Q: What does HSE06 give for tetragonal Sc2Zr2Ag (I4/mmm, no. 139)?
A: The calculated band gap is 0.00 eV.

Q: What does OFR2 give for hexagonal LaZn2Ga3 (P6/mmm, no. 191)?
A: The energy of formation is -0.35 eV/atom.

Q: What does HISS give for monoclinic ordered Hf0.5Ti0.5Se1.5S0.5 (C2, no. 5)?
A: The hole mass (harmonic mean over directions) is 0.260 m_e.

Q: What does HSE06 give for cubic NiAlIn (F-43m, no. 216)?
A: The volume is 17.3 Å³/atom.

Task: estimate the HSE12s result for monoclinic ordered Sr2AsCl0.5Br0.5 (P2/m, no. 10).
Answer: calculated smallest direct gap 2.001 eV

Task: estimate the GGA-PBEsol result for Ga4N3As (P3m1) (remark: without LO-TO splitting).
Answer: top optical phonon 628 cm-1

Task: estimate the r²SCAN result for rhombohedral RbSnSb (R3m, no. 160).
Answer: energy of formation -0.43 eV/atom

Task: estimate the r²SCAN result for orthorhombic Cu3AsS4 (biaxially strained by +1% in the (100) plane, cell otherwise fixed).
Answer: lowest optical phonon at the zone centre (negative if imaginary) 63.85 cm⁻¹

Experiment gives Mg2Si (Fm-3m) a volume of 21.34 Å³/atom (diffraction).
Task: estimate the LAK result for tetragonal Mg2Si (P4/nmm, no. 129).
Answer: volume 19.6 Å³/atom

Measurements on LaScO3 (Pnma) find a refractive index of 2.11 (film, ellipsometry at 400 nm).
Task: estimate the GGA-PBEsol result for orthorhombic LaScO3 ((001)-plane biaxial strain: +1.6%).
Answer: lowest optical phonon at the zone centre (negative if imaginary) 89.19 cm⁻¹, mean electronic relative permittivity 5.060 and long-wavelength refractive index (mean over directions) 2.249

Q: What does LDA give for orthorhombic Ba2CoO3 (Immm, no. 71)?
A: The density of states within about 0.4 eV of the Fermi level is 0.623 states/eV per atom, the spin polarisation near the Fermi level is -82.07 % and the largest spin moment on one atom is 1.386 μB.

Q: What does HSE06 give for tetragonal ordered LaP0.5Sb0.5 (P4/mmm, no. 123)?
A: The calculated band gap is 0.00 eV.

Task: estimate the r²SCAN result for orthorhombic Y2Ni2Sn (Immm, no. 71) (remark: doubtful: it includes the strain energy of another functional's geometry).
Answer: energy of formation -0.61 eV/atom

Measurements on unstrained La2O2Te (I4/mmm) find a volume of 22.13 Å³/atom (diffraction).
Q: What does r²SCAN give for La2O2Te (I4/mmm) (+2.25% uniaxial strain along [110])?
A: The volume is 22.6 Å³/atom.

Task: estimate the GGA-PBEsol result for Mg2PbSiP4 (I-4) (remark: doubtful).
Answer: mean electronic relative permittivity 11.03 and long-wavelength refractive index (mean over directions) 3.321

Measurements on ZnAg (phase not stated) find a band gap of 0 eV (metallic, no gap).
Q: What does HSE06 give for rhombohedral ZnAg (R-3m, no. 166)?
A: The calculated band gap is 0.00 eV.

Task: estimate the r²SCAN result for rhombohedral NaAg2ScCl6 (R-3, no. 148) (ε_[1-100] = +1%, uniaxial).
Answer: lowest optical phonon at the zone centre (negative if imaginary) 32.33 cm⁻¹, mean electronic relative permittivity 3.435 and long-wavelength refractive index (mean over directions) 1.853

In the lab, unstrained KH (B1, Fm-3m) shows a density of 1.43 g/cm³.
Task: estimate the r²SCAN result for CsCl-type KH ((001)-plane biaxial strain: -1.2%).
Answer: density 1.792 g/cm³, mean distance to the nearest neighbour 2.890 Å, shortest distance from H to its first shell of neighbours 2.890 Å, longest distance from H to its first shell of neighbours 2.890 Å and strain normal to the (001) plane -0.141 %

Task: estimate the r²SCAN result for CdZnTe2 (Pmc21) (remark: without LO-TO splitting).
Answer: top optical phonon 176 cm-1

Q: What does GGA-PBEsol give for WRu2Co (P4/mmm)?
A: The density of states within about 0.2 eV of the Fermi level is 0.855 states/eV per atom, the mean Fermi velocity is 4.040 10⁵ m/s, the shear modulus (Hill average) is 174.6 GPa, the Young's modulus (Hill average) is 444.9 GPa, the elastic constant C11 is 485.4 GPa and the elastic constant C12 is 226.8 GPa.

Task: estimate the N12 result for rhombohedral CsKPdH2 (R3m, no. 160).
Answer: mean electron mass 0.80 m_e

Q: What does r²SCAN give for trigonal TaAlSi (P3_212, no. 153)?
A: The volume is 15.4 Å³/atom.

Task: estimate the GGA-PBEsol result for rhombohedral PdRuF6 (R-3, no. 148) ((0001)-plane biaxial strain: +1%) (remark: without LO-TO splitting).
Answer: top optical phonon 552 cm-1

Task: estimate the AM05 result for RuCuAl2 (R3m).
Answer: resistivity times mean free path, ρλ (along c) 8.159 10⁻¹⁶ Ω m²

Measurements on CaSO4 (anhydrite, Cmcm) find a formation enthalpy of -1434.5 kJ/mol (298 K).
Q: What does r²SCAN give for tetragonal CaSO4 (I4_1/amd, no. 141)?
A: The energy of formation is -2.42 eV/atom.

Q: What does HSE06 give for tetragonal Al4GeSb2Te (I-42m, no. 121)?
A: The volume is 28.1 Å³/atom.

Task: estimate the HISS result for monoclinic CuAlGaS3Br (Cm, no. 8).
Answer: calculated smallest direct gap 3.076 eV

Task: estimate the GGA-PBEsol result for MoSi2-type FeAl2 (I4/mmm).
Answer: shear modulus (Hill average) 116.2 GPa, Young's modulus (Hill average) 279.5 GPa, elastic constant C11 279.8 GPa, elastic constant C12 96.41 GPa, elastic constant C13 111.2 GPa and elastic constant C33 218.3 GPa

Q: What does HSE06 give for W4MoAl (P4/mmm)?
A: The calculated band gap is 0.00 eV.

Q: What does r²SCAN give for hexagonal ZrNiSi (P6_3mc, no. 186) (using the TiNiSi cell parameters) (remark: doubtful)?
A: The phonon-limited resistivity at 300 K is 33.1 μΩ cm.

Task: estimate the GGA-PBEsol result for cubic Al2ScZn (F-43m, no. 216).
Answer: lowest optical phonon at the zone centre (negative if imaginary) 155.7 cm⁻¹

Task: estimate the GGA-PBEsol result for tetragonal LaPdZnSi2 (I-4m2, no. 119).
Answer: energy of formation -0.81 eV/atom